DFT results

PtTi2ZrSi4 (Pm), biaxially strained by +1.6% in the (001) plane
functional: HSE06
calculated energy band gap: 0.00 eV

TiZr2Se3Te3 (P3m1)
functional: HSE06+D3(BJ)
calculated energy band gap: 0.00 eV

HgN6 (P2_1/c)
functional: PET-OMat-S+D3(BJ) (machine-learned potential)
remark: without LO-TO splitting
highest-frequency Γ mode without LO–TO splitting: 2235 cm-1

Ti2BiAs (R-3m), on the lattice of Zr2BiAs
functional: PBEsol
single-crystal elastic constant C13: 25.21 GPa
single-crystal elastic constant C33: 84.05 GPa
single-crystal elastic constant C44: 29.47 GPa
polycrystalline Poisson's ratio ν (Hill average): 0.265
longitudinal wave speed cL in a polycrystal: 3.446 km s⁻¹
transverse elastic wave velocity in the polycrystal: 1.948 km s⁻¹

AuRuZr4 (P4/mmm)
functional: r2SCAN
lattice constant a: 3.276 Å
cell length c: 11.24 Å
density: 9.125 g/cm³
average nearest-neighbour interatomic distance: 2.910 Å

Ni7Pt3Fe2 (C2/m)
functional: SevenNet-l3i5 (machine-learned potential)
remark: without LO-TO splitting
highest-frequency Γ mode without LO–TO splitting: 251 cm-1

SnBi3O7 (C2221)
functional: MACE-MPA-0 (machine-learned potential)
volume: 15.1 Å³ per atom

CrTi8 (I4/mmm)
functional: r2SCAN
volume: 16.5 Å³ per atom

Y4Te3S4 (C2/m)
functional: r2SCAN
me*: 0.38 m₀

AuScSe2 (P3m1)
functional: r2SCAN
heat of formation: -1.09 eV atom⁻¹

WCo7 (Fm-3m), +2% biaxial strain in the (001) plane
functional: r2SCAN
calculated energy band gap: 0.00 eV

AlGaCdSe3Te (P1)
functional: MS0
me*: 0.19 m₀

Al6AsP5 (Cm)
functional: LAK
remark: doubtful
me*: 0.34 m₀

HfZrMo4O16 (Pm), +0.8% biaxial strain in the (001) plane
functional: PET-OMAD-S (machine-learned potential)
volume: 18.1 Å³ per atom

SnPt6Sr2 (C2/m)
functional: r2SCAN
D(E) averaged from about 0.2 eV below to about 0.2 eV above EF: 0.359 states/eV per atom

In2N (P6_3mc), lattice fixed to that of Sc2N
functional: r2SCAN
average nearest-neighbour interatomic distance: 2.325 Å
In-site bond length averaged over the 3 nearest neighbours: 2.335 Å

Mo2ReS3Se3 (P3m1)
functional: v2-sregTM
D(E) averaged from about 0.2 eV below to about 0.2 eV above EF: 0.456 states/eV per atom

AlYO3 (Pnma)
functional: DD-PBE0
calculated energy band gap: 8.01 eV

Pb2Hf2C (R-3m)
functional: PBEsol
softest optical mode frequency at q = 0 (negative if unstable): 22.18 cm-1

SnTe (P6_3/mmc), lattice fixed to that of PbTe
functional: HSE06
calculated energy band gap: 0.00 eV
expt.: unstrained SnTe (rock salt, Fm-3m): band gap 0.18 eV

PtNiCo8 (P3m1)
functional: rMS-RPBEl
net magnetization: 1.50 μ_B/atom

Mn5Pt6Co (Cmmm)
functional: PET-OMat-S (machine-learned potential)
heat of formation: -0.33 eV atom⁻¹

Ba2CdPBi (Cmc2_1)
functional: AM05
me*: 0.10 m₀

WNb (Amm2), uniaxial ε_[001] = +1.6%, ε⊥ = 0
functional: r2SCAN
D(E) averaged from about 0.2 eV below to about 0.2 eV above EF: 0.657 states/eV per atom
elastic strain energy: 3.637 meV/atom
uniaxial stress σ (positive in tension): 4.816 GPa

MnCr4AgSe8 (F-43m), biaxially strained by -0.8% in the (001) plane
functional: r2SCAN
D(E) averaged from about 0.4 eV below to about 0.4 eV above EF: 0.236 states/eV per atom
near-EF spin polarization: 76.27 %
largest local spin magnetic moment μ_spin: 4.108 μB

WHfO5 (Pm), biaxially strained by +2% in the (001) plane
functional: r2SCAN
calculated direct band gap: 1.983 eV

Cu4TiPbS4Se2 (Cm)
functional: r2SCAN
volume: 20.8 Å³ per atom

Lu2Si2O7 (Fd-3m)
functional: r2SCAN
density: 7.957 g/cm³
average nearest-neighbour interatomic distance: 1.882 Å
lattice constant a: 9.528 Å
Lu-site bond length averaged over the 2 nearest neighbours: 2.063 Å
expt.: Lu2Si2O7 (thortveitite type, monoclinic, C2/m): density 6.23 g/cm³

C6H10ClNPbS2 (P-1)
functional: HSE06+D3
density: 2.624 g/cm³
average nearest-neighbour interatomic distance: 1.328 Å
lattice constant a: 4.492 Å
b: 10.78 Å
cell length c: 11.38 Å
Cl-site bond length averaged over the 2 nearest neighbours: 2.868 Å

Ti7In (Cmmm), at 3 GPa
functional: r2SCAN
D(E) averaged from about 0.2 eV below to about 0.2 eV above EF: 1.198 states/eV per atom

Al4Ni2CuIr (R-3m)
functional: HSE06
D(E) averaged from about 0.2 eV below to about 0.2 eV above EF: 0.209 states/eV per atom

HgZnS2 (P63mc)
functional: r2SCAN
calculated energy band gap: 0.86 eV